At the PBE level, aluminum on the zinc site (AlZn) in MgCdZnO3 (space group #156) (1 in 4) shows a length of lattice vector a of 3.122 Å, a unit cell dimension c of 7.882 Å, an average distance from the impurity site to the 6 nearest atoms of 2.005 Å and a lattice volume change on a per-atom basis of -0.254 %. At the PET-OMat-S (machine-learned potential) level, rock-salt TaC (space group Fm-3m) shows a G_VRH of 178.6 GPa, a Young's modulus (Voigt–Reuss–Hill average) of 452.4 GPa, an elastic modulus C11 of 667.0 GPa, an elastic modulus C12 of 151.3 GPa and an elastic modulus C44 of 139.2 GPa. Measurements on it find a shear modulus of 216 GPa (room-temperature experiment of Brown et al. 1966), a Young's modulus of 560 GPa, a C11 of 595 GPa (B1, single crystal, ultrasonics), a C12 of 150 GPa (B1, single crystal, neutron data) and a C44 of 190 GPa (B1, single crystal, neutron data). At the PBE+rVV10L level, In4Ga2P3As3 (space group #8) (remark: doubtful: it includes the strain energy of another functional's geometry) shows a ΔH_f of -0.2 eV/atom. According to r²SCAN, ordered AgAl0.5Ga0.5Te2 (space group #82) has a cell volume per atom of 31 Å³/atom. At the PBEsol level, the ordered Ga0.8Al0.2Sb (11-20) surface (space group #160) (6.5 Å film) (remark: doubtful) shows a work function of 4.6 eV. According to r²SCAN, the (110) surface of zinc-blende GaAs (space group F-43m) (6.0 Å film) (remark: doubtful: it includes the strain energy of another functional's geometry) has a surface energy γ of 0.8 J m-2. Experiment gives the (110) surface of GaAs (F-43m) a surface energy of 0.73 J/m² (single crystal, (110) face, indentation bend fracture). At the r²SCAN+SOC level, InPb4Te5 (space group #139) shows a DOS within ~0.2 eV of E_F of 0.195 states/eV per atom. According to PBEsol, neutral lithium in an interstitial position (Li_i) in ordered In0.5Ga0.5AlO3 (space group #146) (40-atom cell, from the pure elements) has an energy of formation of 0.9 eV. At the PBE level, the (001) surface of AgCuF4 (space group P21/c) (8.6 Å film) shows a surface energy γ of 0.1 J m-2. At the vdW-DF-C09 level, HFeSe2 (space group #58) (remark: doubtful: it includes the strain energy of another functional's geometry) shows a ΔH_f of -0.1 eV/atom. According to PBEsol, cubic Ag2O has a cell volume per atom of 17 Å³/atom. In the lab, Ag2O (Pn-3m) shows a volume of 17.50 Å³/atom (diffraction). According to PBE, a (111) film of Fe3Pt (about 9 Å thick) has a length of lattice vector a of 5.282 Å, an average nearest-neighbor distance of 2.612 Å and a height difference Δz between the highest and lowest atoms of 6.461 Å. According to Stillinger-Weber (force field), a free-standing 2D crystal of MoW2SeS5 (remark: doubtful: the cell and its end members may not have kept one structure) has a mixing enthalpy ΔH_mix with respect to Mo3SeS5 and W3SeS5 in the same 2D structure of 0.078 meV per atom. According to PBEsol, YSc3B8 (space group #191) has a cell volume per atom of 10 Å³/atom. According to AM05, PtPd2Bi3 (space group #167) has a cell volume per atom of 23 Å³/atom. According to PBE+D3(BJ), cubic GaP has a calculated minimum vertical band gap of 1.724 eV. Experiment gives GaP (F-43m) a smallest direct gap of 2.78 eV (zincblende, 300 K, at zone centre). According to r²SCAN, CsICl2 (space group R-3m) has a ΔH_f of -1.4 eV/atom. Experimentally, CsICl2 (R-3m) has a formation enthalpy of -511 kJ/mol (powder, reaction calorimetry with aqueous silver nitrate). According to PBE, the (100) surface of monoclinic InGaO3 (space group C2/m) (19.0 Å film) has a calculated bandgap energy of 1.8 eV. Experimentally, bulk InGaO3 (β-Ga2O3 type, C2/m) has a band gap of 3.3 eV (approximate). According to PBEsol, the (110) surface of zinc-blende GaSb (space group F-43m) (6.5 Å film) has an average nearest-neighbor distance of 2.645 Å, a slab thickness between the outermost nuclei of 4.849 Å and a smallest interatomic separation of 2.637 Å. According to PBE, HfNbN2 (space group #164) has a DOS within ~0.2 eV of E_F of 0.276 states/eV per atom. According to r²SCAN, K2CaC2O6 (space group #12) has a length of lattice vector a of 9.345 Å, a unit-cell parameter b of 5.396 Å and a unit cell dimension c of 6.751 Å. According to PBE, the ordered Hf0.5Zr0.5C (10-10) surface (space group #166) (3.8 Å film) (remark: doubtful: it includes the strain energy of another functional's geometry) has a surface energy γ of 2.8 J m-2. According to MACE-MPA-0 (machine-learned potential), ordered InAl0.25Ga0.75O3 (space group #146) has a ΔH_f of -2.0 eV/atom. At the HSE06 level, PbAs2O6 (space group #162) shows a calculated bandgap energy of 3.5 eV.